Formula & Space group & expt. & Functional & Mean atomic volume [A^3/atom] \\
\hline
tetragonal CeB$_2$C$_2$ & P4/mbm & volume = 11.19 Å³/atom (diffraction) & r2SCAN+rVV10 & 10.9 \\
orthorhombic BeCo$_2$O$_4$ & Pnma & - & r²SCAN & 8.1 \\
L12 La3In & Pm-3m & volume = 32.88 Å³/atom (diffraction) & r2SCAN+rVV10 & 32.0 \\
Ni3Ga7 & Im-3m & - & r2SCAN+rVV10 & 14.5 \\
orthorhombic ZnGaON & Pmc2$_1$ & - & r2SCAN+rVV10 & 11.6 \\
tetragonal Tl$_2$MgF$_4$ & I4/mmm & - & r2SCAN+rVV10 & 15.9 \\
perovskite BaZrS3 & Pnma & - & r2SCAN+rVV10 & 24.9 \\
monoclinic PdP$_2$ & C2/c & - & r²SCAN & 16.9 \\
KTh2Si6 & P6/mmm & - & GGA-PBE & 22.3 \\
orthorhombic YTeI & Pmmn & - & rev-vdW-DF2 & 37.7 \\
tetragonal Sr$_2$CoO$_4$ & I4/mmm & - & r²SCAN & 12.7 \\
tetragonal LuYO$_2$Cl$_2$ & P4mm & - & r²SCAN & 16.5 \\
Ba2PbMnO6 & Fm-3m & - & r2SCAN+U & 13.7 \\
tetragonal Th$_2$Cu$_2$In & P4/mbm & - & r²SCAN & 22.7 \\
CaLa2PtGe2 & Pnma & - & r²SCAN & 26.3 \\
tetragonal Sr$_3$SiO$_5$ & P4/ncc & volume = 14.44 Å³/atom (diffraction) & r²SCAN & 14.5 \\